Calculated properties

SrMg6Ga2 in #12 | r2SCAN | volume: 24.4 Å³/atom
LaCuSi in #194 | PBEsol | volume: 20.7 Å³/atom; vs observed: volume 21.41 Å³/atom (diffraction)
Bi3Sb in #166 | r²SCAN+rVV10 | volume: 34.6 Å³/atom
MoRu6Al5 in #71 | r2SCAN | volume: 13.5 Å³/atom
KInSe2 in #43 | r²SCAN+rVV10 | volume: 31.4 Å³/atom; vs observed: KInSe2 (C2/c): volume 31.17 Å³/atom (diffraction)
TcSb2 in Pnnm | r2SCAN | volume: 22.4 Å³/atom
La3Mo2N6 in #139 | r2SCAN | volume: 14.6 Å³/atom
YC (yttrium monocarbide) in #12 | rev-vdW-DF2 | volume: 17.8 Å³/atom
LiSr4Ag3 in Pmm2 | r²SCAN+rVV10 | volume: 32.2 Å³/atom
TbMgSb in #129 | r²SCAN+rVV10 | volume: 25.8 Å³/atom
Sb8Te3 in #166 | r²SCAN+D4 | volume: 31.8 Å³/atom
rutile MgF2 in P42/mnm | r²SCAN+rVV10 | volume: 10.7 Å³/atom; vs observed: volume 10.88 Å³/atom (diffraction)